Computed values

Q: What does DFT (LDA) give for Bi2 Ca1 Mg2 [P-3m1] (remark: without LO-TO splitting)?
A: The highest-frequency Γ mode without LO–TO splitting is 241 1/cm.

Task: estimate the DFT-PBEsol result for HfZr3C4 [C2/m] (-1.5% biaxial strain in the (010) plane).
Answer: mean density of states in a window of roughly ±0.2 eV centred on EF 0.147 states/eV per atom

Task: estimate the SevenNet-l3i5 (machine-learned potential) result for Cs2 Nb1 O6 Ta1 [Pmm2].
Answer: bulk modulus 66 GPa

Task: estimate the SevenNet-0 (machine-learned potential) result for Al1 Lu1 O6 Sc2 [P-6m2].
Answer: ΔHf -3.35 eV/atom

In experiments on Fe3Pt (Pm-3m), the volume is 12.97 Å³/atom (diffraction).
Task: estimate the DFT-PBEsol result for L12 Fe3Pt [Pm-3m].
Answer: volume 12.3 Å3/atom

Task: estimate the DFT (LDA) result for SnGe3I8 [P-6m2] (remark: doubtful: it includes the strain energy of another functional's geometry).
Answer: ΔHf -0.57 eV/atom

Q: What does DFT-r2SCAN give for Ga1 O4 P1 [P3_121] (at 15 GPa)?
A: The theoretical lowest direct bandgap is 5.806 eV.

Task: estimate the DFT-PBE result for Al1 Cr1 O6 Sm2 [P4/mmm] (at 4.5 GPa).
Answer: net magnetization 1.08 Bohr magnetons per atom

Q: What does DFT-PBEsol give for K2 Ni1 O2 [I4/mmm] ((001) plane strained biaxially by -3%)?
A: The ε⊥ (normal to the (001) plane) is 1.581 %.

Task: estimate the DFT-PBEsol result for Nb1 Si8 Ti4 Zr3 [Pmm2] (+1.6% equibiaxial strain in (001), other strain components zero).
Answer: theoretical electronic band gap 0.00 eV

Q: What does LDA+SOC give for Ni1 Se1 [P4_2/mmc] (uniaxially strained by -1.5% along [001])?
A: The average Fermi velocity is 1.987 10⁵ m/s.

Q: What does DFT-PBE give for Ba3 O9 Ta1 Ti2 [P4/mmm] (uniaxially strained by +1% along [110])?
A: The ⟨ε⊥⟩ is -0.258 %.

Task: estimate the DFT-PBEsol result for K3TaNb2O9 [Cm].
Answer: a-axis lattice constant 5.649 angstrom, length of lattice vector b 16.93 angstrom, unit cell dimension c 4.006 angstrom, density 5.443 g/cm^3, mean NN distance 2.090 angstrom and β angle of the conventional unit cell 90.08 °

Q: What does DFT-PBE give for Al1 Ga2 N3 [Cm]?
A: The average electron effective mass is 0.20 m₀.

Task: estimate the DFT-PBEsol result for orthorhombic LiInSe2 (-3% equibiaxial strain in (010), other strain components zero) (remark: without LO-TO splitting).
Answer: highest-frequency Γ mode without LO–TO splitting 398 1/cm

Task: estimate the DFT-PBEsol result for 2H-InAs (-3% equibiaxial strain in (0001), other strain components zero).
Answer: total energy per atom referenced to zero strain 22.96 meV atom⁻¹ and average of the two in-plane principal stresses (tension taken as positive) -4.624 GPa